Crystal; Symmetry; System; Method; Remark; Result; experimental value
BGa3P4; #115; -; PBEsol; -; "elastic stiffness c13 67.61 GPa; elastic stiffness c33 174.1 GPa; elastic stiffness c44 76.71 GPa; ν (Hill average) 0.238; theoretical Vickers hardness (Hv, empirical model) 9.530 GPa; longitudinal sound velocity vl (polycrystalline) 6.752 km s⁻¹"; -
BaCuGe2Sn; #107; -; BEEF-vdW; -; formation energy from the elements -0.34 eV per atom; -
AuInMg; #216; -; r2SCAN; -; bulk resistivity at room temperature 6.1 μΩ·cm; -
CuIr2Ta; #225; -; r2SCAN; -; lowest Γ-point phonon frequency excluding acoustic modes (imaginary reported as negative) 157.4 cm-1; -
AsB3PSb; #156; uniaxially strained by +0.8% along [0001]; MACE-MPA-0 (machine-learned potential); -; mean atomic volume 14.7 Å^3/atom; -
Cs2HgSe4Sn; #82; -; PET-OMAD-S (machine-learned potential); -; mean atomic volume 35.2 Å^3/atom; -
CNb2Zn; #194; -; PET-OMAD-S (machine-learned potential); -; formation energy from the elements -0.42 eV per atom; -
AgBaRbSe4V; #82; -; r2SCAN; without LO-TO splitting; ω_max(Γ) 321 cm-1; -
BeGeMgTe4; #82; -; PET-MAD-S 1.6 (machine-learned potential); -; formation energy from the elements -0.43 eV per atom; -
kotulskite (PdTe); #194; -; r2SCAN+SOC; -; "D(E) averaged from about 0.2 eV below to about 0.2 eV above EF 0.532 states/eV per atom; average electron speed at the Fermi level 5.318 10⁵ m/s"; -
Ca2Cl6Pb; #12; -; r2SCAN+rVV10; -; harmonic mean of the directional hole effective masses 1.832 m_e; -
Cu2SSe5Sn2Y2; #1; -; BEEF-vdW; doubtful: the cells may differ in a second way, such as a distortion that only some of them made, so their differences needn't come from the stated change; ΔH_mix relative to YCuSnS3 (Ama2) and YCuSnSe3 (Ama2) 1.501 meV/atom; -
InS; Pnnm; -; HSE06; -; theoretical direct band gap 2.563 eV; smallest direct gap 2.58 eV (orthorhombic, single crystal, 10 K, optical absorption)
SeTe2Ti; #11; -; LDA; -; mean atomic volume 23.7 Å^3/atom; -
Rh2Ti; #65; biaxially strained by +1% in the (001) plane; HSE06; -; theoretical electronic band gap 0.00 eV; -
CaSnTe2; R-3m; on the lattice of SrSnTe2; r2SCAN; -; "average nearest-neighbour interatomic distance 3.286 Å; mean distance between the calcium site and the 6 closest atoms 3.284 Å"; -
Hf2PdSi2; #71; -; PET-OMat-S (machine-learned potential); without LO-TO splitting; ω_max(Γ) 436 cm-1; -
D022 Pd3V; #139; shear strain of +4.5% between the [100] and [001] directions; HSE06; doubtful: the cell isn't fully relaxed; "D(E) averaged from about 0.2 eV below to about 0.2 eV above EF 0.448 states/eV per atom; spin polarization near EF -2.99 %; max. atomic spin moment ms 1.993 μ_B; strain energy per atom -34.30 meV/atom; shearing stress (τ) 3.826 GPa"; -
Al5Sr2Zn3; #115; -; PET-MAD-S 1.6 (machine-learned potential); -; lowest Γ-point phonon frequency excluding acoustic modes (imaginary reported as negative) 75.72 cm-1; -
InAl3P2SbAs; Amm2; at 3 GPa; SG4; -; mean atomic volume 23.1 Å^3/atom; -
KLi2PS4; #121; -; r2SCAN+D4; -; harmonic mean of the directional hole effective masses 1.221 m_e; -
Cu2GaInTe4; #121; -; N12; -; "elastic stiffness c44 31.13 GPa; ν (Hill average) 0.297; longitudinal sound velocity vl (polycrystalline) 3.638 km s⁻¹; speed of sound (shear waves, polycrystal) 1.956 km s⁻¹; Debye temperature from elastic constants 213.0 K"; -
Cd6SeTe5; #8; biaxially strained by +2.25% in the (010) plane; r2SCAN; without LO-TO splitting; ω_max(Γ) 164 cm-1; -
Mg2O8P2Sr; #147; -; PBEsol; -; theoretical electronic band gap 4.87 eV; -